monoclinic Ca$_{2}$MgPtO$_{6}$ in #14 by r2SCAN meta-GGA -> elastic constant (C44) 84.1 GPa, elastic constant (C55) 66.2 GPa, elastic constant (C66) 67.8 GPa, elastic constant (C15) -3.8 GPa, elastic constant (C25) -0.4 GPa, elastic constant (C35) -0.7 GPa
monoclinic KTe$_{2}$I$_{8}$ in #12 by r²SCAN+rVV10 -> field gradient Vzz (K) 0.63 ×10²¹ V/m², field gradient's asymmetry (K) 0.87, quadrupole coupling size (K) 0.925 MHz, highest NQR line (K) 0.517 MHz, field gradient Vzz (Te) -30.2 ×10²¹ V/m², field gradient's asymmetry (Te) 0.18
cubic Sr$_{2}$AgSn in #225 by r2SCAN meta-GGA -> calculated band gap 0.00 eV
monoclinic La$_{2}$CoMnO$_{6}$ in #14 by HSE06 hybrid DFT -> sizes of the largest moments within atomic spheres (Mn) 2.75 μB, sizes of the largest moments within atomic spheres (Co) 2.56 μB
ScIr2Al in P4/mmm by r2SCAN meta-GGA -> mean Bader basin volume (Sc) 9.1 Å³, mean Bader basin volume (Ir) 23.0 Å³, mean Bader basin volume (Al) 4.7 Å³
Rb3Ag4Br9 in R-3m by HSE06 hybrid DFT -> calculated band gap 0.00 eV
orthorhombic NaCaAlSi$_{2}$O$_{7}$ in #35 by r2SCAN meta-GGA -> electron effective mass 0.48 electron masses
triclinic C$_{10}$H$_{12}$N$_{2}$NiO$_{6}$S$_{2}$ in #2 by r²SCAN+rVV10 -> magnetic moment 0.06 μB per atom
Tl2TcCl2F4 in C2/m by r2SCAN meta-GGA -> electron effective mass 20.00 electron masses
rhombohedral K$_{2}$TlAlF$_{6}$ in #148 by r2SCAN meta-GGA -> hole mass (in the ab plane) 13 m_e, hole mass (along c) 17 m_e
monoclinic Sr$_{8}$Ru$_{3}$N$_{8}$ in #12 by r2SCAN meta-GGA -> calculated band gap 0.00 eV
tetragonal RbPdAsS$_{4}$ in #140 by r²SCAN+rVV10 -> electron effective mass 0.70 electron masses
orthorhombic La$_{2}$CrSbO$_{7}$ in #74 by HSE06 hybrid DFT -> calculated band gap 3.20 eV
monoclinic C$_{6}$H$_{4}$Br$_{2}$ClN in #14 by r²SCAN+rVV10 -> quadrupole coupling size (Cl) 69.8 MHz, highest NQR line (Cl) 35.0 MHz
orthorhombic Nb$_{3}$V$_{2}$Rh in #65 by r2SCAN meta-GGA -> mean Bader basin volume (Nb) 16.4 Å³, mean Bader basin volume (V) 12.7 Å³, mean Bader basin volume (Rh) 19.6 Å³
Mg2TaMoO6 in R3 by r²SCAN+U -> electron density of states mass 13 m_e, effective density of conduction states at 300 K 1.1e+21 per cm³, distance to the next conduction band of its spin 0.03 eV, hole mass 15 m_e, hole density of states mass 24 m_e, effective density of valence states at 300 K 3e+21 per cm³
tetragonal Hf$_{2}$MoRu$_{5}$B$_{2}$ in #127 by r2SCAN meta-GGA -> resistivity times mean free path along worst axis 48.0 ×10⁻¹⁶ Ω m²
triclinic C$_{11}$H$_{8}$Cl$_{2}$CuN$_{2}$O in #2 by r²SCAN+rVV10 -> energy above hull 278 meV/atom, cohesive energy 5.05 eV/atom, density 1.93 g/cm³
nickel(III) phosphate (NiPO4) in C2, #5 by r²SCAN+U -> calculated band gap 0.00 eV
orthorhombic TaMo$_{3}$ in #74 by r2SCAN meta-GGA -> interband ε2 (3 eV) 22, interband ε2 (5 eV) 20
Na2UN3 in C2/m by r2SCAN meta-GGA -> electron density of states mass 2.7 m_e, effective density of conduction states at 300 K 1.1e+20 per cm³, distance to the next conduction band 1.56 eV, hole mass 1.7 m_e, hole density of states mass 2.3 m_e, effective density of valence states at 300 K 8.8e+19 per cm³
NbCoNiPt in Pmmm by r2SCAN meta-GGA -> resistivity times mean free path along worst axis 26.9 ×10⁻¹⁶ Ω m²
rhombohedral ordered Mg$_{2}$Ge$_{0.5}$Si$_{0.5}$ in #166 by r2SCAN meta-GGA -> electron effective mass 0.27 electron masses
orthorhombic CeP$_{5}$O$_{14}$ in #53 by r²SCAN+U -> volume 13.3 Å³ per atom; vs lab value: volume 13.10 Å³/atom (293 K, diffraction)